According to PET-OMat-S+D3(BJ) (machine-learned potential), BeZn3S3Se (R3m) has a lowest optical phonon frequency at Γ (imaginary shown as negative) of 82.04 cm⁻¹, an isotropic average of the lattice thermal conductivity tensor at 300 K of 17.38 W/m-K, a lattice contribution to the thermal conductivity normal to the c axis at 300 K of 16.78 W/m-K, a κ$_{ph}$ ∥ c at 300 K of 18.58 W/m-K and an average lattice thermal conductivity of the isotopically pure crystal at 300 K of 18.39 W/m-K.
According to r2SCAN+rVV10, Ca2HgI4 (R-3m) (remark: without LO-TO splitting) has a maximum zone-center phonon frequency (no LO-TO splitting) of 231 cm⁻¹.
According to SevenNet-l3i5 (machine-learned potential), AlBiO$_4$ (Cmcm) has a cell volume per atom of 12 Å^3/atom.
According to rMGGAC, K$_2$MgSnSe$_4$ (I$\bar{4}$) has an orientationally averaged effective hole mass (harmonic average) of 0.895 m0.
According to HSE06+BSE, rock-salt CaO (Fm-3m) has a real part of the complex refractive index at 589 nm with excitonic effects of 2.067. Experiment gives it a refractive index of 1.837 (single crystal, at 589 nm, 298 K).
At the GGA-PBEsol level, Cu2ZnSiSe4 (I-42m) shows a C33 of 97.76 GPa, a C44 of 41.48 GPa, a Poisson's ratio (Voigt–Reuss–Hill average) of 0.321, a polycrystalline P-wave velocity of 4.608 km/s, a transverse sound velocity v$_t$ of the polycrystalline aggregate of 2.367 km/s and an elastic Debye temperature θ$_D$ of 286.9 K.
At the CAM-B3LYP level, ZnAlSbS (R3m) shows a calculated VBM–CBM gap of 3.1 eV.
According to r²SCAN, Mg$_3$AsCl$_3$ (Pm$\bar{3}$m) (remark: doubtful) has an orientationally averaged effective hole mass (harmonic average) of 0.659 m0.
According to r²SCAN, Ba$_4$Y$_3$LuO$_{10}$ (Cm) has a cell volume per atom of 18 Å^3/atom.
According to WC, LaHg$_3$Al (I4mm) ((001) biaxial strain, ε$_∥$ = +1%, ε$_⊥$ = 0) has a near-Fermi-level density of states (DOS, window half-width ≈ 0.2 eV) of 0.439 states/eV per atom.
According to BEEF-vdW, LaYRu$_2$Si$_2$ (P4mm) has a cell volume per atom of 20 Å^3/atom.
At the PBEsol on HSE06 bands with spin–orbit coupling level, 2H-SiC (P63mc) (+2.4% uniaxial strain along [1-100]) shows an electron mobility averaged over all directions at 300 K of 1615 cm2/V·s, a μ$_n$ (∥ stress, 300 K) of 1304 cm2/V·s, a mean electron mobility transverse to the applied stress at 300 K of 1770 cm2/V·s, a hole mobility at 300 K averaged over x, y and z of 312.9 cm2/V·s, a longitudinal hole mobility μ$_h$ (along the stress, T = 300 K) of 103.2 cm2/V·s and a 300 K mobility of holes averaged over directions perpendicular to the stress of 417.6 cm2/V·s. In experiments on SiC (4H, P63mc), the hole mobility is 0.012 m²/(V s) (300 K, undoped). In experiments on unstrained SiC (6-layer polytype, P63mc), the electron mobility is 400 cm²/(V s) (300 K, handbook's upper value for pure samples).
At the GGA-PBEsol level, NbMo$_5$PtAg (Pmm2) (remark: without LO-TO splitting) shows a maximum zone-center phonon frequency (no LO-TO splitting) of 293 cm⁻¹.
According to HSE, La$_2$Al$_2$S (R$\bar{3}$m) has an E$_{form}$ of -1.3 eV per atom.
At the PET-MAD-S 1.6+D3(BJ) (machine-learned potential) level, Ba6S5 (C2/m) shows an E$_{form}$ of -2.3 eV per atom.
According to LDA, Cs$_2$CaI$_4$ (I4/mmm) (biaxially strained by +0.8% in the (001) plane) has a calculated VBM–CBM gap of 3.5 eV.
At the GGA-PBEsol level, MgZnK2F6 (Fm-3m) shows a Voigt–Reuss–Hill shear modulus of 40.45 GPa, an aggregate Young's modulus Y (VRH) of 103.0 GPa, a C11 of 133.2 GPa, a C12 of 46.84 GPa and a C44 of 38.75 GPa.
At the r²SCAN level, BaAu$_2$SnSe$_4$ (I222) (remark: doubtful) shows an average electron effective mass of 0.39 m0.
At the r2SCAN+rVV10 level, Sn$_2$TiS$_3$Se$_3$ (P3m1) shows an a-axis lattice constant of 3.667 Å, a unit-cell parameter c of 18.12 Å, a D$_{calc}$ of 4.865 g/cm³, an average nearest-neighbour interatomic distance of 2.573 Å, a min. Sn–1NN distance of 2.577 Å and a largest Sn–ligand distance in the first coordination shell of 2.667 Å.
According to r²SCAN, AcZn$_2$VN$_4$ (I$\bar{4}$2m) (uniaxial strain ε = +2% along [001]) has a lowest optical phonon frequency at Γ (imaginary shown as negative) of 130.8 cm⁻¹, a direction-averaged optical dielectric constant of 8.047 and a polarization-averaged long-wavelength refractive index of 2.837.
According to M08-SO, Hf$_2$ZrSnSe$_8$ (P3m1) (shear strain of +2.4% between the [11$\bar{2}$0] and [0001] directions) has a calculated VBM–CBM gap of 2.9 eV.
According to WC+SOC, PtAu (P4/mmm) (1 + 1 superlattice) has a near-Fermi-level density of states (DOS, window half-width ≈ 0.4 eV) of 0.866 states/eV per atom.
At the GGA-PBEsol level, ordered In$_{0.25}$Ga$_{0.5}$Al$_{0.25}$As (P$\bar{4}$2m) shows a calculated min. direct gap of 0.435 eV.
According to GGA-PBEsol, BeZn3Te3S (Cm) (remark: without LO-TO splitting) has a maximum zone-center phonon frequency (no LO-TO splitting) of 502 cm⁻¹.
According to PET-OMat-S (machine-learned potential), ordered Sn$_2$CdSe$_{0.5}$Te$_{2.5}$ (P3m1) (remark: without LO-TO splitting) has a maximum zone-center phonon frequency (no LO-TO splitting) of 129 cm⁻¹.
According to r²SCAN, Cs$_4$H$_3$F (I4/mmm) has a lowest optical phonon frequency at Γ (imaginary shown as negative) of 33.88 cm⁻¹.
According to r2SCAN+D3(BJ), LiZn$_2$InO$_4$ (I$\bar{4}$2m) has an orientationally averaged effective hole mass (harmonic average) of 0.720 m0.
According to r²SCAN, Y$_6$Pt$_3$AlGa$_2$ (C2) has a cell volume per atom of 23 Å^3/atom.
According to LDA, WRuCoNi (Pmmm) has a near-Fermi-level density of states (DOS, window half-width ≈ 0.2 eV) of 0.833 states/eV per atom, a Fermi-surface average of v$_F$ of 2.532 10⁵ m/s, a spin polarization near the Fermi level of -19.04 % and a highest spin magnetic moment among all atomic sites of 0.421 μB.
According to PBEsol on HSE06 bands with spin–orbit coupling, Si$_5$Ge (I$\bar{4}$m2) has a hole mobility in the ab plane at 300 K of 970.0 cm2/V·s.
At the GGA-PBEsol level, Ga$_2$Al$_2$BSb$_5$ (R3m) (remark: without LO-TO splitting) shows a maximum zone-center phonon frequency (no LO-TO splitting) of 537 cm⁻¹.
According to PET-MAD-S 1.6 (machine-learned potential), Pt$_6$SnPb$_5$ (R32) (biaxially strained by -0.75% in the (0001) plane) (remark: without LO-TO splitting) has a maximum zone-center phonon frequency (no LO-TO splitting) of 162 cm⁻¹.